First-principles data

formula & symmetry & system & theory & remark & net spin moment [μB per atom] & experiment \\
\hline
GdCo2Ge2 & No. 139 & +4.5% shear strain between [001] and [100] & PBEsol & - & 0.00 & - \\
IrCo5 & No. 189 & +3.6% shear strain between [1-100] and [0001] & optB88-vdW+SOC & - & 1.24 & - \\
ScNiCr2O6 & No. 146 & - & HSE06 & not the ground state & 0.70 & - \\
Ru6Cd5P & No. 71 & at 20 GPa & rev-vdW-DF2 & - & 0.00 & - \\
Cs4IrS4 & No. 12 & +1.5% uniaxial strain along [100] & PBEsol & not the ground state & 0.33 & - \\
La2Co4SiGeN2 & Amm2 & spins alternating (010) planes & HSE06 & - & 0.00 & - \\
Fe6Cu3PdIr2 & No. 123 & - & HSE06 & - & 1.63 & - \\
Fe5Pt3 & No. 119 & at 1.5 GPa & r2SCAN & - & 1.97 & - \\
Mn3IrRhSe8 & No. 8 & at 2 GPa & PBEsol & not the ground state & 0.72 & - \\
Ni5In & No. 65 & spins alternating (100) planes & r2SCAN & - & 0.00 & - \\
Ca3NiVO6 & No. 167 & - & PBEsol & doubtful & 0.09 & - \\
C8H32B6CrO2 & P21/c & at 6 GPa & r2SCAN & not the ground state; doubtful: the run may have ended in a false, metastable or unconverged electronic or spin state & 0.04 & - \\
FeNi5Au2N2 & No. 139 & - & v2-sregTM & - & 0.39 & - \\
CoNi2Pd & No. 123 & - & PBEsol & - & 0.82 & - \\
MnGa2Se4 & No. 82 & spins parallel & SOGGA & - & 0.71 & - \\
Fe7Pt2Pd5 & P4/mmm & on the lattice of Fe7Pt2Ni5 & r2SCAN & - & 1.65 & - \\
Fe4NiGa2 & No. 166 & +1.5% biaxial strain in the (0001) plane, other dimensions held & optB88-vdW & - & 1.19 & - \\
MnNi2 & No. 12 & - & N12 & - & 0.00 & - \\
CuZrF6 & P-1 & - & PBEsol & - & 0.12 & - \\
NaAgBaCrV2O8 & No. 156 & - & r2SCAN & - & 0.29 & - \\
Fe3Ge & No. 223 & - & SCAN & - & 2.00 & Fe3Ge (Ni3Sn type, P63/mmc): saturation moment per atom = 1.43 μB \\
Ba3NiO4 & No. 167 & +1% biaxial strain in the (0001) plane & PBEsol & - & 0.25 & - \\
Mo4GaTe4Se4 & No. 216 & +0.75% biaxial strain in the (001) plane & PBEsol & doubtful: the smearing may have much effect on the result & 0.06 & - \\
CrPt12 & No. 204 & - & r2SCAN & not the ground state & 0.17 & - \\
Nb2CrMn3Ni6 & No. 12 & - & PBEsol & doubtful & 0.36 & - \\
MnCoAl & No. 107 & - & PBEsol & - & 0.97 & - \\
Fe7InN2 & No. 225 & +1.5% biaxial strain in the (001) plane, other dimensions held & HISS & doubtful & 1.81 & - \\
Ag2MoBr6 & R-3 & +0.5% uniaxial strain along [11-20] & rev-vdW-DF2 & - & 0.22 & - \\
Fe4IrNiSi2 & P-4m2 & - & LDA & - & 1.03 & - \\
L12 FePd3 & Pm-3m & - & r2SCAN & - & 1.10 & saturation moment per atom = 1.09 μB (experimental moment per formula unit) \\
HfMnPtRh & No. 216 & - & PBEsol & - & 1.09 & - \\
FeMnPtPd2Ni3 & No. 6 & at 6 GPa & PBEsol & - & 1.16 & - \\